* AlAs3Ga3Sb (space group R3m, rhombohedral): MACE-MPA-0+D3(BJ) (machine-learned potential) longitudinal sound speed in the polycrystalline material 4.635 km/s, transverse wave speed c_T in a polycrystalline solid 2.471 km/s, elastic Debye temperature θ_D 284.3 K
* B3 silver bromide: AM05 longitudinal sound speed in the polycrystalline material 2.708 km/s, transverse wave speed c_T in a polycrystalline solid 0.896 km/s, elastic Debye temperature θ_D 97.45 K [experiment: AgBr (Fm-3m): longitudinal speed of sound = 2.9 km/s, Debye temperature = 150 K]
* MgS8Y4Zn (space group F-43m, cubic): PBEsol longitudinal sound speed in the polycrystalline material 5.416 km/s, transverse wave speed c_T in a polycrystalline solid 2.712 km/s, elastic Debye temperature θ_D 316.3 K
* B3 zinc oxide: MACE-MPA-0 (machine-learned potential) longitudinal sound speed in the polycrystalline material 5.827 km/s, transverse wave speed c_T in a polycrystalline solid 2.759 km/s, elastic Debye temperature θ_D 399.0 K [experiment: ZnO (P63mc): longitudinal speed of sound = 6.33 km/s; ZnO (wurtzite, P63mc): Debye temperature = 416 K (calorimetric, low-temperature limit); ZnO (zincite, P63mc): transverse speed of sound = 2.95 km/s]
* In2Al5GaAs8 (space group Imm2): PET-OMat-S (machine-learned potential) longitudinal sound speed in the polycrystalline material 4.988 km/s, transverse wave speed c_T in a polycrystalline solid 2.837 km/s, elastic Debye temperature θ_D 321.1 K
* iron (space group Fm-3m, cubic): PET-OMat-S (machine-learned potential) longitudinal sound speed in the polycrystalline material 5.189 km/s, transverse wave speed c_T in a polycrystalline solid 3.335 km/s, elastic Debye temperature θ_D 500.8 K [experiment: Fe (Im-3m): longitudinal speed of sound = 5950 m/s (298 K, electrolytic iron), transverse speed of sound = 3240 m/s (293 K); Fe (α, bcc, Im-3m): Debye temperature = 467 K]
* cubic rubidium hexaiodoplatinate: r²SCAN longitudinal sound speed in the polycrystalline material 1.976 km/s, transverse wave speed c_T in a polycrystalline solid 1.076 km/s, elastic Debye temperature θ_D 103.8 K
* Co3Ni (space group P4/mmm, tetragonal): PBEsol longitudinal sound speed in the polycrystalline material 6.408 km/s, transverse wave speed c_T in a polycrystalline solid 3.445 km/s, elastic Debye temperature θ_D 525.4 K
* spinel zinc indate: PBEsol longitudinal sound speed in the polycrystalline material 5.864 km/s, transverse wave speed c_T in a polycrystalline solid 2.994 km/s, elastic Debye temperature θ_D 427.7 K
* fcc platinum: MACE-MPA-0 (machine-learned potential) longitudinal sound speed in the polycrystalline material 3.913 km/s, transverse wave speed c_T in a polycrystalline solid 1.544 km/s, elastic Debye temperature θ_D 207.9 K [experiment: longitudinal speed of sound = 3.96 km/s (298 K), transverse speed of sound = 1.67 km/s (298 K), Debye temperature = 233 K (approximate value)]
* face-centered cubic palladium: PBE longitudinal sound speed in the polycrystalline material 4.436 km/s, transverse wave speed c_T in a polycrystalline solid 1.914 km/s, elastic Debye temperature θ_D 259.0 K [experiment: longitudinal speed of sound = 4.57 km/s (ultrasonic), transverse speed of sound = 1900 m/s (fcc), Debye temperature = 270 K (resistivity, high-temperature value, from about a third of theta to theta)]
* Al8As3In2P5Sb2 (space group Cm, monoclinic): MACE-MPA-0 (machine-learned potential) longitudinal sound speed in the polycrystalline material 5.626 km/s, transverse wave speed c_T in a polycrystalline solid 2.955 km/s, elastic Debye temperature θ_D 341.1 K
* AuCu3-type lanthanum tristannide: PET-OMat-S (machine-learned potential) longitudinal sound speed in the polycrystalline material 3.567 km/s, transverse wave speed c_T in a polycrystalline solid 2.033 km/s, elastic Debye temperature θ_D 221.7 K [experiment: Debye temperature = 205 K (calorimetric, experimental value quoted from Bucher et al.)]
* CGe7 (space group P-43m, cubic): MACE-MPA-0 (machine-learned potential) longitudinal sound speed in the polycrystalline material 4.645 km/s, transverse wave speed c_T in a polycrystalline solid 2.312 km/s, elastic Debye temperature θ_D 285.0 K
* Pd4Sn4TiZr3 (space group P-43m, cubic): PBEsol longitudinal sound speed in the polycrystalline material 5.057 km/s, transverse wave speed c_T in a polycrystalline solid 2.680 km/s, elastic Debye temperature θ_D 325.6 K
* AlBaO6PbTa (space group F-43m, cubic): r²SCAN longitudinal sound speed in the polycrystalline material 6.088 km/s, transverse wave speed c_T in a polycrystalline solid 3.446 km/s, elastic Debye temperature θ_D 493.2 K
* GaInTe5 (space group I-4, tetragonal): vdW-DF-C09 longitudinal sound speed in the polycrystalline material 2.850 km/s, transverse wave speed c_T in a polycrystalline solid 1.650 km/s, elastic Debye temperature θ_D 171.5 K
* rock-salt CaTe (space group Fm-3m): PBEsol longitudinal sound speed in the polycrystalline material 4.088 km/s, transverse wave speed c_T in a polycrystalline solid 2.387 km/s, elastic Debye temperature θ_D 250.2 K
* AsGaIn5Sb5 (space group Cm, monoclinic): SevenNet-l3i5+D3(BJ) (machine-learned potential) longitudinal sound speed in the polycrystalline material 3.298 km/s, transverse wave speed c_T in a polycrystalline solid 1.546 km/s, elastic Debye temperature θ_D 161.8 K
* carbon (space group Fd-3m, cubic): LDA longitudinal sound speed in the polycrystalline material 18.18 km/s, transverse wave speed c_T in a polycrystalline solid 12.27 km/s, elastic Debye temperature θ_D 2257 K [experiment: longitudinal speed of sound = 18.6 km/s (diamond), transverse speed of sound = 12.31 km/s (cubic, 298 K, quasi-isotropic), Debye temperature = 2230 K (compiled low-temperature limit)]
* normal spinel magnesium orthostannate: PBEsol longitudinal sound speed in the polycrystalline material 7.036 km/s, transverse wave speed c_T in a polycrystalline solid 3.703 km/s, elastic Debye temperature θ_D 549.6 K [experiment: longitudinal speed of sound = 6.83 km/s (spinel, polycrystal), transverse speed of sound = 3.91 km/s (spinel, polycrystal)]
* AlInK2Te4 (space group I-42m, tetragonal): PBEsol longitudinal sound speed in the polycrystalline material 2.800 km/s, transverse wave speed c_T in a polycrystalline solid 1.626 km/s, elastic Debye temperature θ_D 169.0 K
* Al5Ga3PAs7 (space group Cm): MACE-MPA-0 (machine-learned potential) longitudinal sound speed in the polycrystalline material 5.589 km/s, transverse wave speed c_T in a polycrystalline solid 2.975 km/s, elastic Debye temperature θ_D 347.4 K
* B1 magnesium oxide: PET-MAD-S 1.6 (machine-learned potential) longitudinal sound speed in the polycrystalline material 9.784 km/s, transverse wave speed c_T in a polycrystalline solid 6.164 km/s, elastic Debye temperature θ_D 961.2 K [experiment: longitudinal speed of sound = 9.7 km/s (rock salt, polycrystal), transverse speed of sound = 6.05 km/s (Voigt-Reuss-Hill average of measured elastic constants), Debye temperature = 936 K (298 K, from elastic constants)]